Calculated properties

LDA run on PdS [P42/mmc] finished: cell volume per atom = 17.9 Å³/atom; vs expt.: PdS (P42/m): volume 17.08 Å³/atom (diffraction)
PET-OMAD-S (machine-learned potential) run on 4H-silicon carbide [P6₃mc], (0001) biaxial strain, ε = +1.2% finished: cell volume per atom = 10.6 Å³/atom; vs expt.: unstrained SiC (R3m): volume 10.33 Å³/atom (diffraction)
PBEsol run on MnFePtNi [P4mm] finished: frequency of the lowest Γ-point optical mode (negative values denote imaginary frequencies) = 107.0 cm-1
PBEsol run on boron phosphide, two-dimensional crystal finished: mean nearest-neighbour distance = 1.849 Å, thickness t measured between outermost atomic centres = 0.000 Å, a-axis length = 3.203 Å, average distance from the P site to its 3 nearest neighbors = 1.849 Å
r²SCAN run on NTiW [P31m] (remark: doubtful: it includes the strain energy of another functional's geometry) finished: ΔHf = -0.94 eV per atom
PW91 run on BiSbSeTe2, sheet finished: mean 2D Young's modulus = 55.10 N/m
r²SCAN run on fcc potassium (remark: doubtful: the k-mesh, or the interpolation on it, may be too coarse) finished: electronic DOS in a window of about ±0.2 eV centered on the Fermi energy = 0.709 states/eV per atom, mean Fermi velocity ⟨vF⟩ = 8.678 10⁵ m/s
PBEsol run on CN₂Nb₂Ta [Immm], +1% uniaxial strain parallel to [010] finished: electronic DOS in a window of about ±0.2 eV centered on the Fermi energy = 0.433 states/eV per atom, strain energy = 2.271 meV per atom, uniaxial stress σ (positive in tension) = 6.807 GPa
rVV10 run on OsNBr [P-6m2] finished: density = 10.24 g cm⁻³, mean nearest-neighbour distance = 2.415 Å, a-axis length = 2.973 Å, lattice parameter c = 12.04 Å, average distance from the Os site to its first coordination shell = 2.601 Å
LDA run on rock-salt TiN [Fm-3m], -3% biaxial strain in the (001) plane finished: cell volume per atom = 8.6 Å³/atom; vs expt.: unstrained TiN (Fm-3m): volume 9.49 Å³/atom (diffraction)
PW91 run on GeO₆Si₂ [C222] finished: calculated band gap Eg = 4.30 eV
PBEsol run on Nb₂O₉Pb₃Sn [P3̄m1] finished: ΔHf = -1.85 eV per atom
r2SCAN+rVV10 run on HfSe₄Sn [P3̄m1] finished: polycrystalline shear modulus in the Voigt-Reuss-Hill approximation = 20.99 GPa, E_VRH = 52.07 GPa, elastic stiffness c11 = 118.7 GPa, elastic stiffness c12 = 28.97 GPa, elastic stiffness c13 = 11.03 GPa
HSE06@PBE run on potassium peroxide [P6̄2m] finished: calculated direct gap Eg,dir = 4.223 eV
revPBE run on manganese [Im3̄m] (remark: not the ground state; doubtful) finished: magnetic moment = 0.90 μ_B/atom
PBEsol run on wurtzite magnesium oxide, at p = 6 GPa finished: frequency of the lowest Γ-point optical mode (negative values denote imaginary frequencies) = 295.4 cm-1, one-third of the trace of the high-frequency dielectric tensor = 2.963, polarization-averaged long-wavelength refractive index = 1.721, birefringence Δn (ne − no) = 0.000; vs expt.: MgO (Fm-3m) at ambient pressure: electronic permittivity 2.95 (table mostly at 300 K), refractive index 1.736 (mean index)
LDA run on ordered Hg₀.₅Zn₀.₅S [P3m1], (0001) biaxial strain, ε = -2.4% finished: strain energy = 8.209 meV per atom, mean in-plane normal stress in the tension-positive convention = -2.582 GPa
PBE run on Al₂Ga₂Ni₇ [P6̄m2] finished: cell volume per atom = 12.5 Å³/atom
PBE run on MnO₄V [Cmmm], (001) biaxial strain, ε = -1% finished: electronic DOS in a window of about ±0.2 eV centered on the Fermi energy = 0.453 states/eV per atom, spin polarization near the Fermi level = 12.83 %, largest local spin magnetic moment μ_spin = 2.818 μ_B, strain energy = 2.432 meV per atom, mean in-plane normal stress in the tension-positive convention = -3.659 GPa
PBE run on PbTiSb2 [R3m] (remark: doubtful) finished: elastic stiffness c11 = 43.87 GPa, elastic stiffness c12 = 35.72 GPa, elastic stiffness c13 = 28.79 GPa, elastic stiffness c33 = 34.44 GPa, elastic stiffness c44 = 0.24 GPa
r2SCAN+rVV10 run on Ga₂LaPt₃ [P6/mmm], (0001) biaxial strain, ε = +3% finished: cell volume per atom = 18.9 Å³/atom
PBE run on MnNiP [Pnma] finished: magnetic moment = 0.73 μ_B/atom
WC run on half-Heusler MnPtSn [F-43m], +2% biaxial strain in the (111) plane finished: cell volume per atom = 19.5 Å³/atom; vs expt.: unstrained MnPtSn (F-43m): volume 20.48 Å³/atom (diffraction)
PBEsol run on PtSi₄Zr₃ [Pm] finished: ΔHf = -0.78 eV per atom